Calculated properties

r²SCAN gives PdH (R-3m) a theoretical band gap of 0.00 eV. Experiment gives PdH (phase not stated) a band gap of 0 eV (a metal, no gap).
HSE06 predicts that betaII-lithium zinc silicate has a theoretical band gap of 5.88 eV.
HSE06 gives FrLiN<sub>6</sub> (I-42d, no. 122) a theoretical band gap of 5.64 eV.
HSE06 gives KVO<sub>3</sub> (potassium metavanadate) (P4mm, no. 99) a theoretical band gap of 1.08 eV. Experiment gives KVO3 (Pbcm) a band gap of 3.1 eV (powder, 295 K, diffuse reflectance).